Computed values

1. PNbAs<sub>2</sub>I<sub>2</sub> (space group Imm2): DFT (PBEsol) E<sub>f</sub> -0.15 eV/atom
2. B2 LiHg: PBE+D3 E<sub>f</sub> -0.44 eV/atom; vs measured: formation enthalpy = -88 kJ/mol
3. bixbyite diindium trioxide: r2SCAN+D4 (remark: doubtful: it includes the strain energy of another functional's geometry) E<sub>f</sub> -1.93 eV/atom; vs measured: formation enthalpy = -221.3 kcal/mol (298 K)
4. GeHfO3 (space group Amm2): DFT (PBE) (remark: doubtful) E<sub>f</sub> -2.43 eV/atom
5. BaSr<sub>2</sub>O<sub>3</sub> (space group P-3m1), ordering with P-3m1 symmetry, 17% of pairs unlike: DFT (PBEsol) E<sub>f</sub> -2.75 eV/atom
6. Cu<sub>2</sub>CdZnO<sub>4</sub> (space group Pm): DFT (PBEsol) E<sub>f</sub> -0.79 eV/atom
7. HfNb<sub>2</sub>N<sub>3</sub> (space group I4/mmm): r2SCAN meta-GGA (remark: doubtful: it includes the strain energy of another functional's geometry) E<sub>f</sub> -1.48 eV/atom
8. sodium bismuth disulfide (space group R-3m): PBE+D3(BJ) E<sub>f</sub> -0.89 eV/atom
9. HfVCN (space group P3m1): DFT (PBEsol) E<sub>f</sub> -1.04 eV/atom
10. SnBiSbSe<sub>4</sub> (space group R3m): DFT-LDA E<sub>f</sub> -0.31 eV/atom
11. CaPbPt<sub>6</sub>O<sub>8</sub> (space group Pm-3): MACE-MPA-0 (machine-learned potential) E<sub>f</sub> -0.92 eV/atom
12. Hf4CN3 (space group R-3m): DFT-LDA (remark: doubtful: it includes the strain energy of another functional's geometry) E<sub>f</sub> -1.94 eV/atom
13. CoCu2Pd3In6 (space group P2/m): PET-OMat-S (machine-learned potential) E<sub>f</sub> -0.25 eV/atom
14. TaNbSe<sub>8</sub> (space group P422): rSCAN (remark: doubtful: it includes the strain energy of another functional's geometry) E<sub>f</sub> -0.58 eV/atom
15. Sc<sub>2</sub>GaAlN<sub>4</sub> (space group C2/m): PET-OMat-S (machine-learned potential) E<sub>f</sub> -1.25 eV/atom
16. NaBeAs (space group P6<sub>3</sub>/mmc): DFT (PBE) E<sub>f</sub> -0.39 eV/atom
17. LaSbSc<sub>2</sub>O<sub>6</sub> (space group R32): MACE-MPA-0 (machine-learned potential) E<sub>f</sub> -2.99 eV/atom
18. CuGaAl (space group Pmmm): DFT-LDA E<sub>f</sub> -0.03 eV/atom
19. Re2Si (space group P63/mmc): DFT-LDA (remark: doubtful: it includes the strain energy of another functional's geometry) E<sub>f</sub> 0.24 eV/atom
20. silicon(IV) oxide (space group Cc): r2SCAN+D3(BJ) (remark: doubtful: it includes the strain energy of another functional's geometry) E<sub>f</sub> -3.05 eV/atom; vs measured: formation enthalpy = -907.4 kJ/mol (298.15 K, assessed thermochemical data)
21. Mo4S3 (space group R-3m): r2SCAN+rVV10 (remark: doubtful: it includes the strain energy of another functional's geometry) E<sub>f</sub> -0.16 eV/atom
22. nickel monoarsenide (space group Cmc2<sub>1</sub>): DFT (PBE) E<sub>f</sub> -0.29 eV/atom; vs measured: NiAs (hexagonal, P63/mmc): formation enthalpy = -72 kJ/mol (298 K)
23. MoSeTe (space group P63mc): PBE+D3(BJ) E<sub>f</sub> -0.45 eV/atom
24. Zn<sub>2</sub>InAl<sub>3</sub>O<sub>8</sub> (space group R-3m): WC (remark: doubtful: it includes the strain energy of another functional's geometry) E<sub>f</sub> -2.36 eV/atom